Computed values

GGA-PBEsol predicts that Al5N2AsSb2 in No. 8 has a frequency of the lowest Γ-point optical mode (negative values denote imaginary frequencies) of 61.11 cm⁻¹.
GGA-PBEsol predicts that NbTaSiC3 in No. 156 (fixed TaCrSiC3 cell) has a density of states within about 0.2 eV of the Fermi energy of 0.392 states/eV per atom.
r²SCAN gives LaKSe2 in No. 194 a me* of 0.70 mₑ.
r²SCAN gives Sr6AsN in C2/m a ΔHf of -0.59 eV per atom.
r²SCAN gives Ge3Pb2C3 in No. 42 a V/N of 17.5 Å³ per atom.
DD-r2SCANH predicts that SnZrO4 in No. 109 has a calculated band-gap energy of 4.82 eV.
HISS gives Sn4CdSeTe4 in No. 107 a calculated band-gap energy of 0.00 eV.
WC predicts that rock-salt MgS in Fm-3m (remark: without LO-TO splitting) has a highest-frequency Γ mode without LO–TO splitting of 243 cm⁻¹. In the lab, it shows a highest zone-centre phonon of 240 cm⁻¹ (infrared spectroscopy).
vdW-DF2 predicts that Hg4BeSe5 in No. 82 (remark: without LO-TO splitting) has a highest-frequency Γ mode without LO–TO splitting of 369 cm⁻¹.
r²SCAN gives Ca4Au2AsP in P2/m a V/N of 27.1 Å³ per atom.
r²SCAN predicts that Ta2CAs in No. 160 has a density of states within about 0.2 eV of the Fermi energy of 0.410 states/eV per atom, an average band velocity magnitude at EF of 6.184 10⁵ m/s, a Drude plasma energy ħω_p averaged over directions of 5.932 eV, an in-plane Drude plasma frequency of 5.752 eV, an intraband plasma frequency ωp (E ∥ c) of 6.275 eV and a bulk resistivity × MFP, directional mean of 10.04 10⁻¹⁶ Ω m².
DFT-LDA predicts that SnHf2S4Se2 in No. 8 has a ΔHf of -1.27 eV per atom.
DFT-LDA predicts that AgBaO2 in No. 123 has a density of states within about 0.4 eV of the Fermi energy of 0.214 states/eV per atom.
r²SCAN predicts that Ti3VC4 in No. 139 has a theoretical density of 5.143 g/cm3, a nearest-neighbor distance averaged over all atoms of 2.129 Å, a lattice parameter a of 4.281 Å, a unit-cell edge length c of 8.548 Å and an average of the 6 shortest interatomic distances from the V site of 2.132 Å.
r²SCAN gives Al2Pd in No. 225 (remark: without LO-TO splitting) a highest-frequency Γ mode without LO–TO splitting of 280 cm⁻¹.
vdW-DF-cx predicts that SnZnCaBa in No. 216 has a ΔHf of -0.52 eV per atom.
r²SCAN predicts that Cd2GeSiN4 in No. 82 (fixed Zn2GeSiN4 cell) has a static dielectric constant κ of 8.7.
GAM predicts that GaIrS in No. 31 has a ΔHf of -0.19 eV per atom.
HSE gives Al5InAs3P3 in No. 156 (ε_biax = -3% in the (0001) plane, all other strains zero) (remark: without LO-TO splitting) a highest-frequency Γ mode without LO–TO splitting of 493 cm⁻¹.
mBEEF gives orthorhombic AlAgO2 (uniaxially strained by +3% along [001]) a V/N of 13.1 Å³ per atom. Measurements on unstrained AlAgO2 (Pna21) find a volume of 12.73 Å³/atom (diffraction).
r²SCAN predicts that AuW in No. 67 (fixed NbAu cell) (remark: without LO-TO splitting) has a highest-frequency Γ mode without LO–TO splitting of 153 cm⁻¹.
GGA-PBEsol gives Sr2GeSe3 in No. 164 (remark: doubtful) a harmonic mean of the directional hole effective masses of 0.922 mₑ.
vdW-DF-cx predicts that ordered Ta0.5Nb0.5N in No. 51 has a density of states within about 0.2 eV of the Fermi energy of 0.191 states/eV per atom.
r2SCAN+D4 predicts that alpha-MgCl2 in R-3m (+3.6% shear strain between [1-100] and [11-20]) has a strain energy per atom of 2.606 meV/atom and a σ_shear of 1.040 GPa.